First-principles data

Compound	Symmetry	Case	Theory	Remark	Volume per atom [Å³ per atom]	measured
ScGaAl₂N₄	Pm, monoclinic	-	PBEsol	-	11.5	-
WVO₄	Imm2, orthorhombic	-	HSE06	doubtful	18.1	-
IrPb	P6₃/mmc, hexagonal	-	HSE12s	-	20.5	volume 19.21 Å³/atom (diffraction)
LiSi2Sb3	Imm2	-	optB86b-vdW	-	28.1	-
HfSe₂	R-3m, rhombohedral	at 1 GPa	r2SCAN+D3(BJ)	-	24.9	-
Ti₆PdSn	Pm-3, cubic	-	rVV10	-	17.2	-
TaNi2Cu	Pmmm	-	HSE06	-	12.6	-
CoS	F-43m, cubic	-	WC	-	14.7	CoS (P63/mmc): volume 12.66 Å³/atom (diffraction)
AlP	P4₂/mnm, tetragonal	+3% biaxial strain in the (100) plane	GFN1-xTB (tight binding)	-	23.2	-
ScRhPd2	P4/mmm	-	PBEsol	-	15.0	-
wurtzite BeTe	P6₃mc, hexagonal	-	PET-OMat-S (machine-learned potential)	-	22.7	-
NbRuPt2	P4/mmm	-	PET-MAD-S 1.6 (machine-learned potential)	-	15.1	-
Te	P3₁21, trigonal	at 1.5 GPa	HSE06	-	33.0	Te (P3121) at ambient pressure: volume 34.00 Å³/atom (diffraction)
Sc₃Pd₂Zn₃	P-62m, hexagonal	-	HSE12s	-	18.5	-
In₂AlGaN₃As	Cm, monoclinic	-	LDA	-	15.5	-
SnGe₂SeTe₂	Cm, monoclinic	-	MACE-MPA-0 (machine-learned potential)	-	28.7	-
Cd3HgTe4	P-4m2	-	LDA	-	33.1	-
Ba₃Ti₂O₇	I4/mmm, tetragonal	-	PBEsol	-	14.0	-
Hg3SSe2	P3m1	at 4 GPa	LDA	-	25.3	-
MgCd₂Zn₂S₅	Imm2, orthorhombic	+0.5% biaxial strain in the (001) plane	r2SCAN	-	22.5	-
C54 TiSi2	Fddd	-0.8% biaxial strain in the (100) plane	r2SCAN+rVV10	-	13.7	unstrained TiSi2 (Fddd): volume 14.14 Å³/atom (diffraction)
Zn₂Mg₂SeTe₃	R3m, rhombohedral	-	PBEsol	-	28.8	-
Zr₂ZnN	R-3m, rhombohedral	-	HSE06	-	16.1	-
cubic MgZrF₆	-	-	HSE06	-	15.9	-